* orthorhombic Sn2C5Si (Pmm2, orthorhombic): GGA-PBEsol volume 13 Å3/atom
* orthorhombic SrIr2B2 (strontium iridium boride) (Fddd, orthorhombic): GGA-PBEsol volume 15 Å3/atom [lab value: volume 15.19 Å³/atom (diffraction)]
* rhombohedral MgNdPO (R-3m, rhombohedral), +1.6% biaxial strain in the (11-20) plane: PET-OMat-S (machine-learned potential) volume 20 Å3/atom
* trigonal CoNiV2Sb4 (cobalt nickel vanadium antimonide) (P-3m1, trigonal): GGA-PBEsol volume 18 Å3/atom
* cubic intermetallic TiRhCoCd (F-43m, cubic): SevenNet-0 (machine-learned potential) volume 15 Å3/atom
* Heusler AlRu2Nb: PET-OMAD-S (machine-learned potential) volume 14 Å3/atom [lab value: volume 14.43 Å³/atom (diffraction)]
* monoclinic intermetallic Nb8Ni3Au (C2/m, monoclinic): HISS+SOC volume 16 Å3/atom
* CdCN2 (R-3m), -0.8% biaxial strain in the (0001) plane: PET-OMat-S (machine-learned potential) volume 14 Å3/atom [lab value: unstrained CdCN2 (R-3m): volume 13.10 Å³/atom (diffraction)]